Calculated properties

crystal, symmetry, case, measured, method, remark, result
Nb₄MgC₂, P6₃/mmc, -, -, r²SCAN, -, formation energy -0.4 eV per atom
In₂CdGeN₄, Pc, -, -, r²SCAN, -, density 6.81 g/cm³; cohesive energy 3.70 eV/atom
VO(AsO₄) (vanadyl arsenate), P4₂/mbc, -, -, HSE06, -, calculated least direct gap 3.90 eV; calculated band gap with spin-orbit coupling 3.88 eV
Sr₃As₂S₆, P2₁/c, -, -, HSE06, -, calculated least direct gap 2.78 eV
ordered Hf₀.₇₅Ti₀.₂₅, P-6m2, slab: large, -, r²SCAN, -, adsorption energy of Cl by r2SCAN -3.03 eV
Ta₂Ba₂O₇, Cmcm, -, -, HSE06, -, calculated band gap 4.5 eV
YMgPO2N2, Pnma, -, -, r²SCAN, -, formation energy -2.2 eV per atom
ZnMg₂Te₃O₁₂, P2/c, -, -, NEVPT2, -, energy of Ni²⁺'s ³T2 band 0.91 eV; energy of Ni²⁺'s ³T1(F) band 1.61 eV; energy of Ni²⁺'s ³T1(P) band 3.25 eV
Sn₅Mg₂Se₁₂, P2/m, -, -, r²SCAN+rVV10, -, density 5.36 g/cm³; energy above competing phases 31 meV/atom; cohesive energy 3.42 eV/atom
SmSe2S, Cmcm, -, -, HSE06, 4f levels left out, calculated band gap 0.0 eV
Sn₄In₃Pt₃, Im-3m, -, -, r²SCAN, -, bulk modulus 100 GPa
ordered Mg₀.₂₅Zn₀.₇₅O, P6₃mc, -, "Mg0.25Zn0.75O (alloy, wurtzite, P63mc): band gap = 3.8 eV (film, 300 K, optical absorption)", an optimally tuned hybrid with spin-orbit coupling, -, calculated band gap 4.2 eV
CaY2Rh2GeSi2, Cmcm, (041) surface, -, r²SCAN, -, surface energy 1.2 J/m²
VAg₂KO₄, I-42d, -, -, r²SCAN+rVV10, -, net magnetic moment 0.0 μB per atom
ZnPbF₆, R-3, -, -, r²SCAN+rVV10, -, bulk modulus 37 GPa
BAs (boron arsenide), P6₃mc, hydrogen interstitial (Hᵢ), -, "r²SCAN+rVV10, against HSE06's band edges", -, "defect's deepest level, from the nearer band edge 0.92 eV; defect's donor level, below the conduction-band bottom 1.49 eV; defect's acceptor level, above the valence-band top 0.99 eV; formation energy of interstitial H⁺ at the valence-band top 2.61 eV"
Ba₃Si₂Po₆, R-3c, -, -, r²SCAN, -, formation energy -1.0 eV per atom
BiRh₃Mn₂, P-3m1, -, -, r²SCAN, -, net magnetic moment 1.7 μB per atom
TiRh3In2, Cmmm, -, -, r²SCAN, -, formation energy -0.7 eV per atom
Rh2Ir2Si3As, Pc, (10-1) surface, -, r²SCAN, -, surface energy 1.6 J/m²
Ti₃Si₂, P4/mbm, -, -, r²SCAN, -, volume 15 Å³ per atom
α-sodium ferrite, R-3m, -, NaFeO2 (Pna21): volume = 13.60 Å³/atom (diffraction), r²SCAN+U+rVV10, -, volume 11 Å³ per atom
Be2GeO4, I-42d, (101) surface, -, r²SCAN, -, surface energy 1.3 J/m²
V₃La₂NaK₂O₁₂, C2/c, -, -, r²SCAN, -, bulk modulus 41 GPa